1. Hf2GaBi3 (P-4m2, no. 115): HSE06 hybrid DFT E_form -0.3 eV/atom
2. BeCu2SnSeS3 (P1, no. 1), at 10 GPa: DFT (PBEsol) (remark: without LO-TO splitting) highest Γ-point phonon frequency 620 cm^-1
3. MgZnSe2 (Pmn21): PET-OMat-S+D3(BJ) (machine-learned potential) (remark: without LO-TO splitting) highest Γ-point phonon frequency 320 cm^-1
4. ramsdellite titanium dioxide (Pnma, no. 62): vdW-DF3-opt1 calculated band gap 2.6 eV; vs measured: TiO2 (phase not stated): band gap 3.03 eV (0 K, direct)
5. Sr2Sn (Fm-3m, no. 225): PBEsol on HSE06 bands+SOC directionally averaged electron mobility at 300 K 70.21 cm² V⁻¹ s⁻¹, direction-averaged hole drift mobility at 300 K 14.13 cm² V⁻¹ s⁻¹
6. Ir2In3 (P-3m1, no. 164): DFT-LDA E_form -0.2 eV/atom
7. HfNb2Mo (Immm): DFT (PBEsol) Hill-averaged Poisson ratio 0.352, isotropic aggregate VP 4.827 km/s, shear sound speed (polycrystalline) 2.306 km/s, Debye temperature from elastic constants 296.2 K
8. Sr2Cu2CdO2Se2 (I4/mmm, no. 139): r2SCAN meta-GGA E_form -1.5 eV/atom
9. Hf2N2S (P-3m1, no. 164): DFT (PBEsol) bulk modulus B0 181 GPa
10. tetragonal potassium azide, -2% uniaxial strain along [100]: r2SCAN meta-GGA low-frequency dielectric constant 5; vs measured: unstrained KN3 (I4/mcm): static permittivity 6.9
11. CsH2I (Pmmn, no. 59), +2.4% biaxial strain in the (001) plane, other dimensions held: evGW@r2SCAN calculated lowest direct bandgap 7.937 eV
12. Nb3Mo5 (Im-3m, no. 229): DFT (PBEsol) volume per atom 16 Å³ per atom
13. K2Cd2OSe2 (C2/m, no. 12), -1.5% biaxial strain in the (010) plane: GW (G₀W₀@r2SCAN) calculated band gap 2.7 eV
14. Mg3ZnO4 (Pm-3m), +2% biaxial strain in the (001) plane: HSE06 hybrid DFT calculated lowest direct bandgap 4.902 eV
15. Bi2TaNbO8 (P2, no. 3): HSEsol+SOC volume per atom 13 Å³ per atom
16. CaO (calcium oxide): DFT (PBEsol) volume per atom 14 Å³ per atom; vs measured: volume 13.95 Å³/atom (298 K, diffraction)
17. Zr2LiS4 (P2/m, no. 10): DFT (PBEsol) E_form -1.6 eV/atom
18. Mn4Co4BiSb3 (P-43m, no. 215): DFT (PBEsol) average DOS within approximately ±0.4 eV of the Fermi level 0.675 states/eV per atom, spin polarization near the Fermi level 69.10 %, shear modulus (VRH average) 57.78 GPa, Hill Young's modulus EH 151.4 GPa, elastic constant C11 214.4 GPa, elastic constant C12 92.44 GPa
19. Hf4InPtN2 (P-6m2, no. 187): r2SCAN+SOC average DOS within approximately ±0.2 eV of the Fermi level 0.463 states/eV per atom
20. ZnNbPt2 (P4/mmm, no. 123): r2SCAN meta-GGA volume per atom 15 Å³ per atom
21. Ta4V4Al3Sn (P2/m, no. 10): DFT (PBEsol) E_form -0.1 eV/atom
22. Nb2AuC (P6_3/mmc, no. 194): DFT-LDA average DOS within approximately ±0.2 eV of the Fermi level 0.501 states/eV per atom
23. NbPt (P4/mmm), on the lattice of NbRh: r2SCAN meta-GGA average DOS within approximately ±0.2 eV of the Fermi level 0.696 states/eV per atom, mean Fermi velocity ⟨vF⟩ 5.997 10⁵ m/s
24. Ca3AlN3 (P4/mmm, no. 123): rSCAN (remark: doubtful: it includes the strain energy of another functional's geometry) E_form -1.0 eV/atom
25. SrCaCd2 (Amm2, no. 38): vdW-DF-cx (remark: doubtful: it includes the strain energy of another functional's geometry) E_form -0.3 eV/atom
26. BaPb2V6O18 (C2, no. 5), +4.5% shear strain between [001] and [010]: HISS calculated lowest direct bandgap 4.754 eV, strain energy Es 1.930 meV per atom, shear stress component 0.921 GPa
27. La3Y2LuSe3S3 (Cm, no. 8): DFT (PBEsol) E_form -2.1 eV/atom
28. Ta3Nb3Pt2 (R32, no. 155): HSE06 hybrid DFT calculated band gap 0.0 eV
29. IrRhZnAl (F-43m, no. 216), -2.4% biaxial strain in the (110) plane: DFT (PBEsol) volume per atom 13 Å³ per atom
30. Gd2Co2SiGe5 (Amm2, no. 38): DFT (PBEsol) mean nearest-neighbor distance dNN(Ge) 2.281 Å
31. gamma-iron disilicide, -0.5% biaxial strain in the (111) plane: DFT-LDA calculated band gap 0.0 eV; vs measured: unstrained FeSi2 (Cmce): band gap 0.88 eV (thermal gap extrapolated to 0 K, intrinsic resistivity)
32. MgY2Li (P4mm, no. 99): LAK average DOS within approximately ±0.2 eV of the Fermi level 1.169 states/eV per atom, mean Fermi velocity ⟨vF⟩ 2.502 10⁵ m/s